Simulation summary

formula & symmetry & case & theory & remark & result & experiment \\
\hline
PtInGa & F$\bar{4}$3m & Ga-site Sn ($\mathrm{Sn_{Ga}}$), site fraction 1/8 & GGA-PBE & - & lattice constant a 6.300 Å; mean distance from the doped site to its 4 nearest neighbours 2.761 Å; change in volume per atom 1.498 % & - \\
Al$_3$InAs$_4$ & P$\bar{4}$3m & - & HSE06@PBE & - & calculated band gap 2.07 eV & - \\
beta-lead monoxide & Pbcm & Pb-site Ga ($\mathrm{Ga_{Pb}}$), site fraction 1/16 & r²SCAN+rVV10 & doubtful: the result may have an error that comes from the set-up or the analysis & largest spin moment on one atom 0.086 μB & - \\
Li$_4$PH & I4$_1$/a & (0 0 1) facet, 12.1 Å slab & r²SCAN & doubtful & shortest distance between two atoms 1.806 Å & - \\
Nb2CN & Imm2 & neutral N-on-C antisite, 32-atom cell & r²SCAN & - & mean outward shift of the defect site's first shell of neighbours 0.002 Å; largest shift of a host atom 0.013 Å & - \\
Mg$_3$ZnSe$_4$ & R$\bar{3}$m & (11$\bar{2}$0) facet, 7.6 Å slab & GGA-PBEsol & - & ionization energy 5.15 eV & - \\
SnGeSTe & R3m & (11$\bar{2}$0) facet, 4.1 Å slab & HSE06@PBE & - & calculated band gap 1.56 eV & - \\
MgPbO2 & P4mm & sheet, 4 layers & LDA & - & calculated smallest direct gap 1.391 eV & - \\
ZrSnTe$_4$ & P$\bar{3}$m1 & - & rev-vdW-DF2 & - & density of states within about 0.4 eV of the Fermi level 0.446 states/eV per atom & - \\
Pd & Fm-3m & (111) surface, 20.1 Å film & PET-OMat-S (machine-learned potential) & - & surface energy 1.27 J/m2 & Pd (fcc, Fm-3m): mean surface energy 2.1 J/m² \\
ScBiSb$_2$Te$_6$ & Pm & - & MACE-MPA-0+D3(BJ) (machine-learned potential) & - & volume 31.6 Å³/atom & - \\
MoO3-II & P21/m & sheet, 1 layer & HSE06@PBE & - & electron affinity 6.34 eV & MoO3 (Pnma): electron affinity 6.4 eV \\
Ga$_6$P$_5$As & Cm & neutral Ga vacancy ($\mathrm{V_{Ga}}$) (site 3 of 6), 36-atom host supercell, chemical potentials taken from the elemental phases & r²SCAN & doubtful: it includes the strain energy of another functional's geometry & defect formation energy 3.23 eV & - \\
Zr$_3$HfCr$_2$N$_6$ & P$\bar{6}$2m & - & TPSS & - & density of states within about 0.4 eV of the Fermi level 0.519 states/eV per atom; spin polarisation near the Fermi level 24.83 %; largest spin moment on one atom 1.591 μB & - \\
Ge$_2$SSe & Pmn2$_1$ & - & HSE06 & - & calculated band gap 1.29 eV & Ge2SSe (alloy, Pnma): band gap 1.28 eV (optical absorption) \\
platinum dibismuthide (PtBi$_2$) & I4/mmm & (1 0 0) facet, 8.5 Å slab & GGA-PBEsol & - & mean distance to the nearest neighbour 2.842 Å; distance between the film's outermost nuclei 6.633 Å; shortest distance between two atoms 2.712 Å & - \\
Na$_2$MnCl$_4$ & Pbam & (0 1 0) facet, 11.7 Å slab & GGA-PBEsol & - & ionization energy 5.31 eV & - \\
Cd$_2$MnS$_3$ & P3m1 & - & GGA-PBEsol & not the ground state & largest spin moment on one atom 4.255 μB & - \\
Hf$_6$C$_5$ & C2/m & (1 1 0) facet, 14.1 Å slab & r²SCAN & - & density of states within about 0.2 eV of the Fermi level 0.342 states/eV per atom & - \\
cadmium telluride (CdTe) & Imm2 & biaxially strained by +1% in the (110) plane & GGA-PBEsol & - & calculated widest gap near the Fermi level 0.549 eV; calculated gap between filled and empty levels 0.549 eV & unstrained CdTe (F-43m): band gap 1.56 eV (0 K) \\
aluminum arsenide (AlAs) & - & (1 1 0) facet, 6.1 Å slab & r²SCAN & - & electron affinity 5.03 eV & AlAs (zincblende, F-43m): electron affinity 3.5 eV (298 K) \\
stishovite (silicon dioxide) & - & (0 0 1) facet, 5.4 Å slab & GGA-PBEsol & - & ionization energy 7.97 eV & SiO2 (amorphous): ionisation energy 9.4 eV \\
In$_2$Al$_8$P$_5$Sb$_4$As & Cm & - & r²SCAN & - & mean electron mass 0.37 m_e & - \\
Ta3CN2 & Amm2 & (010) surface, 9.1 Å film & rev-vdW-DF2 & doubtful: it includes the strain energy of another functional's geometry & surface energy 3.62 J/m2 & - \\